PoBiBr [P3m1], +3% [11-20] uniaxial strain | HSE06+D3 | lattice constant a 4.354 Å | lattice constant c 6.518 Å | density 7.588 g/cm³ | mean distance to the nearest neighbour 3.096 Å | shortest distance from Bi to its first shell of neighbours 3.077 Å | longest distance from Bi to its first shell of neighbours 3.140 Å
Sb2S2Se [R-3m] | LDA | formation energy -0.38 eV per atom
Y2Ni2Sn [Immm], in the unit cell of Y2Ni2Al | LDA | density of states within about 0.2 eV of the Fermi level 0.785 states/eV per atom
PbMg2Cl6 [P-31m], under +1.12% shear between [1-100] and [11-20] | HSE06 | calculated smallest direct gap 5.271 eV | median energy of the optical transitions 10.64 eV | energy relative to the unstrained cell 0.318 meV/atom | shear stress 0.193 GPa
Li8Cu [I4/mmm], (100)-plane biaxial strain: -1% | PBEsol | volume 17.2 Å³ per atom
SrPbSn2O6 [P42/mcm] | HSE06 | density 7.817 g/cm³ | mean distance to the nearest neighbour 2.166 Å | lattice constant a 5.690 Å | lattice constant c 8.244 Å
CrMoO3 [R-3c] | PET-OMat-S (machine-learned potential) | lowest optical phonon at the zone centre (negative if imaginary) -210.5 cm⁻¹
Mg2ZnSb2 [P3m1] | HSE06 (remark: doubtful) | calculated smallest direct gap 1.202 eV
ordered Hf0.75Zr0.25O2 [Cc] | r2SCAN | hole mass (harmonic mean over directions) 1.085 m_e | energy relative to the Pm order -0.084 meV/atom
In4BAs3Sb2 [Cm], (001)-plane biaxial strain: +2% | r2SCAN | volume 28.1 Å³ per atom
Pr2Zr2O5S2 [I4/mmm] | HSE12 | magnetic moment 0.36 μB per atom
Mn2Cu3Al [P4mm] | PET-OMat-S (machine-learned potential) | bulk modulus 111 GPa
C18H10Cl2 [P-1], pressure: 4 GPa | LDA (remark: doubtful) | electron effective mass 4.17 electron masses
ordered Cd0.625Hg0.375Se0.75Te0.25 [R3m], -1.5% [1-100] uniaxial strain | PBEsol | volume 29.7 Å³ per atom
PbHg4Te5 [I-4m2] | r2SCAN (remark: doubtful: the gap is so narrow that the bands may be inverted) | hole mass (harmonic mean over directions) 0.131 m_e
HfPtO4 [I41md] | SevenNet-0+D3(BJ) (machine-learned potential) | formation energy -2.02 eV per atom
Zr2V3Mo2 [R-3m] | PBEsol (remark: without LO-TO splitting) | highest zone-center phonon 233 cm⁻¹
cesium hexabromotungstate(IV) (Cs2WBr6) [Fm-3m] | PBEsol | density 5.251 g/cm³ | mean distance to the nearest neighbour 2.788 Å | lattice constant a 10.55 Å | mean distance from the W site to its 6 nearest neighbours 2.518 Å; vs measured: a = 10.7 Å (cubic)
FeCl2F6 [R-3] | LDA+U | density of states within about 0.2 eV of the Fermi level 0.593 states/eV per atom | spin polarisation near the Fermi level 96.13 % | largest spin moment on one atom 2.733 μB
C16H8N2 [P-1], pressure: 3 GPa | PET-OMat-S+D3(BJ) (machine-learned potential) | volume 8.8 Å³ per atom; vs measured: C16H8N2 (P-1) at ambient pressure: volume 10.38 Å³/atom (103 K, diffraction)
ordered AlP0.25As0.75 [Amm2] | rSCAN | hole mass (harmonic mean over directions) 0.284 m_e
CuAlSe2 [Pmn21] | AM05 | density of states within about 0.2 eV of the Fermi level 0.022 states/eV per atom
AgAu3Ge [C2/c] | LDA | density of states within about 0.2 eV of the Fermi level 0.297 states/eV per atom
tungsten(IV) oxide (WO2) [I41/amd] | r2SCAN | density of states within about 0.2 eV of the Fermi level 0.281 states/eV per atom